ordered Rb0.5Li0.5TaO3 (R32, No. 155) / DFT-PBEsol / volume 12 Å³/atom
ordered Sc0.6In0.4N (R-3m, No. 166), under 4 GPa / PET-OMat-S (machine-learned potential) / volume 12 Å³/atom
ordered Ti0.75Hf1.25C (P3m1, No. 156) / DFT-PBE / volume 15 Å³/atom
InGaAs2 (P3m1) / PET-OMat-S (machine-learned potential) / volume 27 Å³/atom
Ge2SiN4 (Pm) / DFT (LDA) / volume 11 Å³/atom
Pb3ZrTi2O9 (Cmmm, No. 65), under 2 GPa / DFT-PBEsol / volume 13 Å³/atom
VCrB7C (Pm), +2.25% biaxial strain in the (001) plane / DFT-PBEsol / volume 8 Å³/atom
TiWO5 (Pmn2_1, No. 31), ε_biax = -0.5% in the (001) plane / PET-OMAD-S (machine-learned potential) / volume 13 Å³/atom
NiCu (P-6m2, No. 187) / SevenNet-l3i5 (machine-learned potential) / volume 11 Å³/atom
Hf2NiCu (Amm2), -0.5% biaxial strain in the (001) plane / SevenNet-0 (machine-learned potential) / volume 17 Å³/atom
Sn2TiTaO6 (P4/mmm) / DFT (r2SCAN) / volume 13 Å³/atom
ordered AlSb0.25As0.75 (P-43m, No. 215), +1.5% [001] uniaxial strain / PBEsol+D3(BJ) / volume 24 Å³/atom
Ca2SiN2Cl2 (C2/m, No. 12), under 2 GPa / DFT-PBE / volume 19 Å³/atom
NbP (niobium phosphide) (P6_3mc, No. 186) / PET-OMAD-S (machine-learned potential) / volume 19 Å³/atom
SiO2 (silicon dioxide) (Fd-3m, No. 227), +1.2% [001] uniaxial strain / DFT-PBE / volume 18 Å³/atom [observed: unstrained SiO2 (Fd-3m): volume 15.04 Å³/atom (diffraction)]
TaNbW2 (C2/m), C2/m order with 44% unlike pairs / DFT-PBEsol / volume 16 Å³/atom
SiGe (Ama2), -1.6% uniaxial strain along [100] / PET-MAD-S 1.6 (machine-learned potential) / volume 21 Å³/atom
Ba2RuTaO6 (Fm-3m) / DFT-PBE / volume 14 Å³/atom
ordered In0.75Ga0.25N (Cm, No. 8), ε_biax = -2.4% in the (100) plane / SevenNet-l3i5+D3(BJ) (machine-learned potential) / volume 14 Å³/atom
fcc Fe (Fm-3m) / DFT-PBE (remark: not the ground state) / volume 11 Å³/atom [observed: volume 11.89 Å³/atom (diffraction)]
ordered W0.75Mo0.25O3 (Pmm2, No. 25) / SevenNet-l3i5 (machine-learned potential) / volume 15 Å³/atom
alpha-PbO2-type stannic oxide, -2.25% [100] uniaxial strain / DFT-PBEsol / volume 12 Å³/atom [observed: unstrained SnO2 (P42/mnm): volume 11.92 Å³/atom (diffraction)]
CsCl-type ScCd / DFT (r2SCAN) / volume 22 Å³/atom
In2GaAlSe6 (R3) / DFT-PBEsol / volume 23 Å³/atom